DFT results

When the Beᵢ defect in BeLiP in P4/nmm is calculated with r2SCAN with HSE06 band edges (remark: further charges may be stable), the zero-phonon line for hole capture in charge state -1 is 1.17 eV and the reorganisation energy λ for hole capture by a centre of charge -1 is 0.89 eV.
When the V_S defect in SnHfS₃ in Pnma (Wyckoff position 4c at (0.27, 0.25, 0.22)) is calculated with hybrid DFT (HSE06) (remark: further charges may be stable), the E(+2/+1) - E_VBM is 0.80 eV, the E_CBM - E(+2/+1) is 0.87 eV, the E(+1/0) - E_VBM is 1.03 eV and the E_CBM - E(+1/0) is 0.64 eV.
When AlHgNaCl₆ in C2 is calculated with r2SCAN+rVV10, the exfoliation energy without layer relaxation is 11.0 meV Å⁻², the repeat distance per layer in the bulk is 6.90 angstrom and the shortest interatomic distance between layers is 3.55 angstrom.
When the F_Se defect in BeZnSe₂ in I-42d (at the chemical potential limit most favorable to the defect) is calculated with r2SCAN with HSE06 band edges, the defect formation energy at mid-gap is 2.24 eV.
When the (0001) facet of ordered W₀.₇₅Mo₀.₂₅S₂ in P-6m2 (outermost layer S, subsurface W, S, S and Mo, from the bulk band edges) is calculated with hybrid DFT (HSE06), the EA is 4.19 eV.
We ran hybrid DFT (HSE06) on the Li_Mg defect in kotoite (Mg₃B₂O₆) (Wyckoff position 2a (0, 0, 0)) (remark: further charges may be stable) and found that its E(0/-1) - E_VBM is 1.00 eV and its E_CBM - E(0/-1) is 6.27 eV.
When the (101) facet of MoIn₂O₆ in P4₂/mnm (outermost layer InO, subsurface O, from the bulk band edges) is calculated with hybrid DFT (HSE06), the EA is 5.91 eV.
We ran hybrid DFT (HSE06) on the Cᵢ defect in Al₄CO₄ in Cmc2₁ and found that its E(-1/-2) - E_VBM is 4.68 eV and its E_CBM - E(-1/-2) is 0.51 eV.
We ran hybrid DFT (HSE06) on a random mixed crystal of LiTa₀.₅Nb₀.₅O₃ in R3c and found that its calculated band gap Eg is 5.10 eV.
When the (0001) facet of AgMgY in P-62m (outermost layer Y₃Ag, subsurface Mg₃Ag₂) is calculated with DFT (r2SCAN), the E_vac − EF is 3.22 eV.
We ran r2SCAN with HSE06 band edges on the V_O defect in scheelite WCaO₄ (remark: further charges may be stable) and found that its E(+2/+1) - E_VBM is 2.44 eV, its E_CBM - E(+2/+1) is 3.25 eV, its E(+1/0) - E_VBM is 3.63 eV and its E_CBM - E(+1/0) is 2.06 eV.
We ran DFT (r2SCAN) on the (100) facet of Ruddlesden–Popper Co₃La₄O₁₀ in P2₁/c (outermost layer O, subsurface La) and found that its outward displacement of the outermost O atoms relative to the slab centre is -0.08 angstrom.
When the Al_Zn defect in MoZnTeO₆ in P2₁2₁2 is calculated with r2SCAN+rVV10 with HSE06 band edges (remark: further charges may be stable), the zero-phonon line for hole capture in charge state 0 is 3.20 eV, the reorganisation energy λ for hole capture by a centre of charge 0 is 0.99 eV, the average vibrational quantum for hole capture by a center of charge 0 is 70 meV, the lower bound on the Huang–Rhys factor S for hole capture in charge state 0 is 14.2, the classical activation energy for non-radiative capture of a hole by the defect with charge 0 is 1.23 eV and the photoluminescence peak energy for radiative recombination of a valence-band hole with the defect in charge state 0 is 2.21 eV.
When Ru migration by the vacancy mechanism in Ir in Fm-3m (fcc, on Ir's site, paired with a vacancy of Ir) is calculated with DFT (r2SCAN), the barrier to long-range migration in three dimensions is 2.81 eV, the highest solute-jump saddle-point energy Esp is 2.81 eV, the activation energy for diffusion (Ea) is 4.44 eV, the formation energy ΔEf per vacancy is 1.58 eV and the solute-vacancy binding energy (positive = attractive) is -0.05 eV.
We ran DD-RSH-CAM on the Hᵢ defect in YAP (AlYO₃) and found that its E(+1/-1) - E_VBM is 5.71 eV and its E_CBM - E(+1/-1) is 3.22 eV.
We ran DFT (r2SCAN) on the (111) facet of NbO-type MoN (outermost layer half a layer of N, subsurface Mo) and found that its surface energy σ is 2.19 J/m².
We ran r2SCAN with HSE06 band edges on the Sr_Rb defect in PdRb₃H₅ in P4/mbm (4h position, fractional coordinates 0.18, 0.68, 0.5) (remark: further charges may be stable) and found that its number of unpaired electrons in the +1 charge state is 0.00 and its number of unpaired electrons in the 0 charge state is 1.
We ran hybrid DFT (HSE06) on the As_Si–N_C pair in 4H-SiC and found that its E(+2/+1) - E_VBM is 1.82 eV, its E_CBM - E(+2/+1) is 1.32 eV, its E(+1/0) - E_VBM is 1.83 eV and its E_CBM - E(+1/0) is 1.31 eV.
We ran r2SCAN+U on MnP₂O₆ in C2/c and found that its total magnetic moment per atom is 0.28 Bohr magnetons per atom.
When FeTi2(PO4)3 in R-3c is calculated with r2SCAN+U, the saturation magnetization is 0.26 T.
We ran DFT (r2SCAN) on the (11-23) facet of CaZn₃C₄O₁₂ in R32 (outermost layer O (out of 3 O), subsurface half a layer of Zn, C, 2 O, half a layer of O, O, ZnC (out of ZnC₂), 3 O, half a layer of O and C, from the bulk band edges) and found that its IP is 7.08 eV.
When Zn₂BaSi₂O₇ in Cmcm is calculated with DFT (r2SCAN), the volume is 14.0 Å³ per atom. In the lab, Zn2BaSi2O7 (Cmc21) shows a volume of 13.93 Å³/atom (diffraction).
We ran PBE0 on the Mg_Hf–Y_Hf pair in monoclinic HfO₂ in P2₁/c (remark: the host may rearrange around Mg_Hf–Y_Hf(+2); the host may rearrange around Mg_Hf(+1); the host may rearrange around Y_Hf(+1)) and found that its binding energy ((Mg_Hf-Y_Hf)•• from Mg_Hf• + Y_Hf•, positive = bound) is 0.78 eV.
When MnSb₂F₁₂ in P-1 is calculated with hybrid DFT (HSE06), the calculated electronic band gap of a single layer is 4.83 eV.